Calculated properties

| crystal | space group | case | theory | remark | result | measured |
|---|---|---|---|---|---|---|
| zincblende SiC | - | - | PET-MAD-S 1.6 (machine-learned potential) | - | volume 10.3 A^3/atom | volume = 10.35 Å³/atom (diffraction) |
| Hf₂Zr₂TiN₅ | R3̄m, No. 166 | - | PET-OMat-S (machine-learned potential) | - | elastic stiffness coefficient c44 168.0 GPa; Poisson's ratio (Voigt–Reuss–Hill average) 0.254; polycrystalline P-wave velocity 6.744 km/s; transverse elastic wave velocity in the polycrystal 3.871 km/s; Debye temperature ΘD from the average sound velocity 567.4 K | - |
| Ta2O5 | C2/m | +1.6% uniaxial strain along [010] | PET-MAD-S 1.6 (machine-learned potential) | - | volume 17.0 A^3/atom | unstrained Ta2O5 (Pmmm): volume = 12.73 Å³/atom (diffraction) |
| WS₂ | P6₃/mmc, No. 194 | shear strain of +1.5% between the [112̄0] and [0001] directions | GFN1-xTB (tight binding) | - | mh* (harmonic average over directions) 0.639 m0; strain-induced change in total energy 0.151 meV per atom; stress in shear 0.178 GPa | WS2 (single layer, P63/mmc): hole mass = 0.4 m_e (monolayer, film, 110 K, ARPES) |
| TiPd2Cd | P4/mmm | - | r2SCAN meta-GGA | - | DOS near EF (about ±0.2 eV) 0.704 states/eV per atom; average Fermi velocity 3.742 10⁵ m/s | - |
| Ni₂GaBi | Pmc2₁, No. 26 | under uniaxial strain of -2.4% in the [001] direction | PET-MAD-S 1.6 (machine-learned potential) | - | volume 16.2 A^3/atom | - |
| orthorhombic SrRuO₃ | - | shear strain of +4.5% between the [010] and [001] directions | MACE-MPA-0 (machine-learned potential) | - | strain-induced change in total energy 4.487 meV per atom; stress in shear 2.552 GPa | - |
| AlScTa₂O₈ | P2, No. 3 | P = 8 GPa | GLLB-SC | - | calculated band gap 6.44 eV | - |
| Cs4PbCTe | R3m | - | WC | - | average electron effective mass 1.62 m0 | - |
| TaNb₃Co₈ | R3m, No. 160 | +2% isotropic strain within the (0001) plane | DFT (PBEsol) | - | DOS near EF (about ±0.4 eV) 1.594 states/eV per atom; DOS spin polarization near EF -9.64 %; maximum atom-resolved spin moment 0.525 μB | - |
| TaS₂ | - | nanosheet | LDA (VWN) | - | DOS near EF (about ±0.2 eV) 0.744 states/eV per atom | - |
| Tl₂VCS | P6̄m2, No. 187 | - | r2SCAN meta-GGA | doubtful: it includes the strain energy of another functional's geometry | ΔEf 0.15 eV atom⁻¹ | - |
| B1 NaF | - | - | GW (G0W0@LDA) | - | calculated lowest direct bandgap 10.73 eV | band gap = 11.6 eV (NaCl structure) |
| Sr2HfSnO6 | P4/mmm | at 4.5 GPa | TPSS | - | calculated lowest direct bandgap 3.297 eV | - |
| VW7N8 | P3m1 | - | PET-MAD-S 1.6 (machine-learned potential) | - | volume 10.0 A^3/atom | - |
| Ag₃Cu₃Pb₂ | Pmm2, No. 25 | - | PET-OMat-S (machine-learned potential) | - | incompressibility 57 GPa | - |